Calculated properties

* GeSi3 in #26: LDA (remark: without LO-TO splitting) highest zone-center phonon 497 cm-1 [experimental value: Si0.75Ge0.25 (diamond-type random alloy, Fd-3m): highest zone-centre phonon = 502 cm⁻¹ (film, 300 K, Raman scattering)]
* Sn2PbSi5 in #6, +3.6% biaxial strain in (001), no Poisson relaxation: PBE mean distance to the nearest neighbour 2.509 Å, shortest distance from Pb to its first shell of neighbours 2.718 Å, longest distance from Pb to its first shell of neighbours 2.948 Å
* Pb2Si6CGe7 in #156, 0.5 GPa: MACE-MPA-0 (machine-learned potential) volume 22.3 Å³/atom
* Ca2SnO4 in Pbam, -1% uniaxial strain along [001]: PBE (remark: without LO-TO splitting) highest zone-center phonon 583 cm-1
* layered perovskite RbLaTa2O7, +3% biaxial strain in (110), no Poisson relaxation: PBEsol theoretical smallest direct gap 2.331 eV
* YScGaN3 in #44: LDA density 5.903 g/cm³, mean distance to the nearest neighbour 2.175 Å, lattice constant a 3.171 Å, lattice constant b 4.627 Å, lattice constant c 9.417 Å, mean distance from the Ga site to its 6 nearest neighbours 2.223 Å
* HfVS4 in #7: PBEsol magnetic moment 0.17 μB/atom
* Mg2CdO3 in #12, -0.75% equibiaxial strain in (100): PET-OMAD-S (machine-learned potential) energy relative to the unstrained cell 1.024 meV/atom, mean in-plane stress, positive in tension -2.070 GPa